Computed values

When Al (fcc, Fm-3m) at ambient pressure is measured, the resistivity is 2.66 μΩ cm (300 K, eddy current conductivity). According to r2SCAN, alpha-Al (under 20 GPa) has a resistivity ρ at 300 K of 1.0 μΩ cm.